In₅GaTe₂Se₄ (space group #156) by PBE+D3(BJ) → mean atomic volume 30 A^3/atom
TaNbV2N4 (space group Pmm2), +2% biaxial strain in the (001) plane by DFT-PBE → mean atomic volume 10 A^3/atom
ScGa₂AlO₆ (space group #146) by DFT-PBE → electron effective mass 0.37 m0
hexagonal rhenium diboride, at 3 gigapascals by DFT-r2SCAN → mean atomic volume 9 A^3/atom; vs experiment: ReB2 (P63/mmc) at ambient pressure: volume 9.08 Å³/atom (diffraction)